Formula; Symmetry; System; Functional; Result; experimental value
CuGaS2; R-3m; -; MACE-MPA-0 (machine-learned potential); atomic volume 20 Å³/atom; CuGaS2 (I-42d): volume = 18.75 Å³/atom (diffraction)
LiNCO; R3m, #160; -; r²SCAN; electron effective mass m* 0.69 mₑ; -
B2NP; Amm2, #38; -3% uniaxial strain along [100]; r2SCAN+rVV10; "strain energy 14.74 meV atom⁻¹; longitudinal stress in uniaxial tension (+) or compression (−) -15.10 GPa"; -
B1 scandium monoarsenide; -; -; PET-OMAD-S (machine-learned potential); atomic volume 20 Å³/atom; volume = 20.39 Å³/atom (diffraction)